DFT results

With GGA-PBE, we obtain for B2 TiRu (Pm-3m) a bulk modulus of 217 GPa.

Calculations on delta′-NbN (P63/mmc) with rev-vdW-DF2 yield a bulk modulus of 312 GPa. Measurements on NbN (hexagonal epsilon-NbN, P63/mmc) find a bulk modulus of 373.3 GPa (ceramic, 300 K, ultrasonic interferometry).

With SevenNet-0 (machine-learned potential), we obtain for HgBe₇Te₈ (Pm) a bulk modulus of 52 GPa.

Calculations on TaSi₃C₂Ge₂ (P3m1) with GFN1-xTB (tight binding) yield a bulk modulus of 103 GPa.

Calculations on NiAgSe₂S₂ (P2/m) with PET-OMat-S (machine-learned potential) yield a bulk modulus of 72 GPa.

Calculations on fcc Fe (Fm-3m) with EAM (force field) (remark: not the ground state) yield a bulk modulus of 101 GPa. In the lab, it shows a bulk modulus of 127 GPa (fcc, zero-pressure value from linear pressure fit, synchrotron X-ray diffraction).

Calculations on NbP (P-6m2) with r²SCAN yield a bulk modulus of 192 GPa. Measurements on NbP (I41md) find a bulk modulus of 207 GPa (synchrotron XRD in a diamond anvil cell).

With PET-OMat-S (machine-learned potential), we obtain for ZnGeN₂ (R3m) a bulk modulus of 142 GPa.